DFT results

Ba2HfZrO6 (P4/mmm)
functional: PBE
remark: without LO-TO splitting
highest optical phonon frequency at Γ: 703 cm-1

Ge3Si5 (Pmm2)
functional: PBEsol
Voigt–Reuss–Hill shear modulus: 57.54 GPa
E_Hill: 140.6 GPa
νH: 0.222
HV (empirical estimate): 8.688 GPa
longitudinal sound velocity vl (polycrystalline): 6.736 km s⁻¹

ZrBr2, sheet
functional: r2SCAN
valence band maximum below the vacuum level: 4.54 eV

CeTe (Fm-3m)
functional: SCAN
remark: doubtful: the cell isn't fully relaxed
magnetic moment per atom: 0.71 μ_B/atom

Mn2FeSb (F-43m)
functional: LDA
average volume per atom: 12.5 Å3/atom

ZrCoP (P-62m)
functional: PW91
remark: doubtful: it includes the strain energy of another functional's geometry
heat of formation: -1.09 eV atom⁻¹

GaS, sheet
functional: PBE
valence band maximum below the vacuum level: 6.27 eV

Pb2TiSnO6 (Fm-3m), +2% uniaxial strain along [110], other dimensions held
functional: PBE
energy relative to the unstrained structure: 2.556 meV atom⁻¹
applied uniaxial stress (σ > 0 for tension): 3.500 GPa

VTaNbC3 (P3m1)
functional: MACE-MPA-0 (machine-learned potential)
remark: without LO-TO splitting
highest optical phonon frequency at Γ: 638 cm-1

VSe (P6_3/mmc)
functional: PBE
remark: not the ground state
DOS near EF (about ±0.2 eV): 0.749 states/eV per atom
mean magnitude of the group velocity on the Fermi surface: 2.687 10⁵ m/s
spin polarization ratio near the Fermi energy: 50.79 %
highest spin moment of any atom: 2.013 μB
intraband plasma frequency ωp (isotropic average): 3.275 eV
Drude ħω_p (ab-plane component): 2.117 eV

KTlAl2F8 (Cmmm)
functional: vdW-DF-cx
average electron effective mass: 0.73 m0

Sc8P3I3 (C2/m), -0.5% uniaxial strain parallel to [001]
functional: PBE
DOS near EF (about ±0.4 eV): 0.811 states/eV per atom
energy relative to the unstrained structure: 0.101 meV atom⁻¹
applied uniaxial stress (σ > 0 for tension): -0.326 GPa

Ag (Cmcm)
functional: EAM (force field)
ΔE vs. FCC: 130.3 meV atom⁻¹

ThTi2O6 (C2/c), -0.5% uniaxial strain parallel to [010]
functional: r2SCAN
cell parameter a: 10.83 Å
unit-cell parameter b: 8.551 Å
cell parameter along the c axis: 5.209 Å
crystal density: 6.437 g/cm^3
avg. NN distance rNN: 1.957 Å
minimum first-shell coordination distance d_min of Ti: 1.862 Å
lab value: ThTi2O6 (C2/c): a = 10.799, b = 8.57, c = 5.192 Å (single crystal, single-crystal XRD, on the paper's own axes); unstrained ThTi2O6 (α, C2/c): density 6.462 g/cm³ (single crystal, from lattice constants, X-ray)

wurtzite CdSe (P63mc)
functional: MACE-MPA-0 (machine-learned potential)
remark: without LO-TO splitting
highest optical phonon frequency at Γ: 164 cm-1

In2GaAlSb4 (Cm)
functional: PET-MAD-S 1.6 (machine-learned potential)
K0: 45 GPa

Rb6ClBr5 (C2/m), biaxially strained by +0.5% in the (100) plane
functional: r2SCAN
average volume per atom: 34.7 Å3/atom

Au5Bi (R32)
functional: PBE
cell parameter a: 5.480 Å
crystal density: 16.46 g/cm^3
avg. NN distance rNN: 2.906 Å

PtCu6 (R-3m), -3% biaxial strain in the (0001) plane, other dimensions held
functional: PET-OMat-S (machine-learned potential)
energy relative to the unstrained structure: 28.93 meV atom⁻¹
half-trace of the in-plane stress tensor (compression negative): -13.59 GPa

SiC (P63/mmc), at 10 GPa
functional: r2SCAN
average volume per atom: 8.0 Å3/atom
lab value: SiC (24-layer polytype, R3m) at ambient pressure: volume 10.37 Å³/atom (diffraction)

Na2ZrWCl6 (P-3m1)
functional: MACE-MPA-0 (machine-learned potential)
remark: doubtful: it relaxed to a cell whose proportions differ from the given one's by over 8%; without LO-TO splitting
highest optical phonon frequency at Γ: 277 cm-1

CoSnN2 (P3m1)
functional: PET-OMat-S (machine-learned potential)
c44: 13.28 GPa
νH: 0.375
longitudinal sound velocity vl (polycrystalline): 4.869 km s⁻¹
transverse sound velocity vt of the polycrystalline aggregate: 2.174 km s⁻¹
elastic Debye temperature θD: 309.9 K

WMoS2Se2, sheet
functional: LDA
valence band maximum below the vacuum level: 5.88 eV

PbRuO4 (Cmmm)
functional: vdW-DF-cx
average volume per atom: 12.9 Å3/atom

KCrO2 (C2/m)
functional: PBEsol
magnetic moment per atom: 0.00 μ_B/atom

TiPdSi4 (F222), at 20 GPa
functional: rev-vdW-DF2
DOS near EF (about ±0.2 eV): 0.528 states/eV per atom

Ti4AlSi3 (Pm), biaxially strained by -1.6% in the (010) plane
functional: r2SCAN
DOS near EF (about ±0.2 eV): 0.502 states/eV per atom
energy relative to the unstrained structure: 6.928 meV atom⁻¹
half-trace of the in-plane stress tensor (compression negative): -4.413 GPa

Sr2MnVO6 (Pmm2), with the lattice vectors of Ba2MnVO6
functional: r2SCAN
magnetic moment per atom: 0.40 μ_B/atom

Mg2Cd3Zn3O8 (P3m1), +1.2% uniaxial strain parallel to [0001]
functional: LDA
average electron effective mass: 0.14 m0

demicheleite-(Cl) (BiSCl) (Pnma), -1% biaxial strain in the (001) plane
functional: r2SCAN
calculated minimum direct band gap: 2.319 eV
lab value: unstrained BiSCl (Pnma): band gap 1.89 eV (experimental value quoted from Springer Materials)

In3BP2As2 (Pm)
functional: PBE
heat of formation: 0.07 eV atom⁻¹

IrPt2PdSi4 (Pm)
functional: MACE-MPA-0 (machine-learned potential)
K0: 187 GPa